* DyNiSb (F-43m), on the r2SCAN structure: B3LYP (remark: 4f levels left out) computed energy band gap 0.91 eV [experiment: band gap = 0.13 eV (quoted experiment)]
* K3B6O10Br (R3m, No. 160): BLYP computed energy band gap 5.11 eV